Simulation summary

r²SCAN gives Ga8SbAs7 (space group Pmm2) a computed bandgap energy of 0.45 eV.
r²SCAN predicts that LiPrO$_{2}$ (lithium praseodymium oxide) (space group P2$_{1}$/c) has a shear modulus μ of 61 GPa and a Young's modulus of 154 GPa.
GGA-PBEsol gives a (100) slab of SrIrSi$_{4}$ (strontium iridium silicide) (space group Pmma) a specific surface energy of 0.62 J m⁻².
r²SCAN predicts that MgTi6Ru7 (space group R-3) has a ρ$_{calc}$ of 8.39 g/cc, an E$_{hull}$ (compound itself excluded from the hull) of 2 meV per atom, a cohesion energy of 6.01 eV per atom and a DOS at E$_{F}$ of 0.32 per eV per atom.
r²SCAN predicts that La$_{3}$Mg$_{3}$Ru$_{2}$ intermetallic (space group C2/m) has a net magnetic moment μ of 0.00 μB/atom.
r²SCAN predicts that Sr$_{2}$PtO$_{4}$ (strontium platinum oxide) (space group Pbam) has a computed bandgap energy of 1.14 eV.
r²SCAN predicts that Ba$_{11}$Ir$_{4}$O$_{24}$ (barium iridium oxide) (space group I4$_{1}$/a) (remark: the magnetic order is undecided) has a maximum local magnetic moment of 1.13 Bohr magnetons, a net magnetization of 0.04 T and a lowest energy among non-FM spin configurations, referenced to FM of -12 meV per magnetic atom.
r²SCAN gives Na$_{4}$GeNb$_{2}$TeO$_{12}$ (space group C2/m) an E$_{form}$ of -2.12 eV per atom.
derived from HSE06, and from the study of doping limits (r2SCAN+rVV10, against HSE06's band edges) predicts that Li2MgSiTe4 (space group I-42m) has an energy difference between the n-type and p-type doping limits of 0.64 eV.
r²SCAN predicts that a (113) slab of Ta$_{3}$WNi$_{2}$ intermetallic (space group Fmm2) (no spin) has a specific surface energy of 2.88 J m⁻².
r²SCAN predicts that La$_{4}$InAlTiTa$_{4}$O$_{20}$ (space group P$\bar{1}$) has a mean atomic volume of 15.1 Å³ per atom.
r²SCAN predicts that a neutral zinc monovacancy in Ir$_{2}$Zn$_{2}$Al intermetallic (space group I4/mmm) (Zn-rich) has a defect formation enthalpy ΔH$_{f}$ of 1.40 eV.
r²SCAN predicts that Mn3CoSi4 (space group R3) has a mean formation energy of a set of vacancies of 1.09 eV.
r²SCAN predicts that a (2$\bar{1}$$\bar{1}$2) slab of InSiAsO$_{6}$ (space group P312) has a valence band maximum below the vacuum level of 7.27 eV.
r²SCAN gives Li7Zr4N7 (space group P3m1) a ρ$_{calc}$ of 4.23 g/cc, an E$_{hull}$ (compound itself excluded from the hull) of 104 meV per atom and a cohesion energy of 4.95 eV per atom.
r2SCAN+rVV10 gives Cu$_{4}$ScO$_{5}$ (copper scandium oxide) (space group I4/m) a net magnetic moment μ of 0.30 μB/atom.
HSEsol gives sulvanite-type Cu3TaS4 (space group P-43m) a mean atomic volume of 20.6 Å³ per atom.
r2SCAN+U predicts that K$_{2}$Ni$_{2}$Si$_{2}$O$_{7}$ (space group P$\bar{3}$1m) has a ρ$_{calc}$ of 4.15 g/cc and an E$_{hull}$ (compound itself excluded from the hull) of 32 meV per atom.
GGA-PBEsol gives Pd$_{5}$Au$_{4}$Sn intermetallic (space group Cmmm) a net magnetic moment μ of 0.00 μB/atom.
HSE gives chalcopyrite ZnSnAs2 (space group I-42d) a computed bandgap energy of 0.67 eV. In the lab, it shows a band gap of 0.7 eV (polycrystal, thermal gap from Arrhenius slope of high-temperature conductivity).
derived from HSE06, and from the study of a defect (r2SCAN, against HSE06's band edges, with one trapped carrier's self-interaction removed) gives a chlorine-for-sulfur substitution in Li$_{2}$PbS$_{2}$ (lithium lead sulfide) (space group P$\bar{3}$m1) a formation energy of the ionized donor at the CBM of 1.76 eV.
r²SCAN gives HfCoH$_{2}$ (hafnium cobalt hydride) (space group Cmcm) a maximum local magnetic moment of 1.19 Bohr magnetons, a net magnetization of 0.00 T, an absolute DOS spin polarization at E$_{F}$ of 0.00 % and a lowest energy among non-FM spin configurations, referenced to FM of -8 meV per magnetic atom.
r²SCAN predicts that Rh$_{2}$ZnGe$_{2}$ (rhodium zinc germanide) (space group P$\bar{3}$m1) has a net magnetic moment μ of 0.00 μB/atom.
HSE gives Tl$_{3}$Sc(AsO$_{4}$)$_{4}$ (space group C2/m) a computed bandgap energy of 2.78 eV.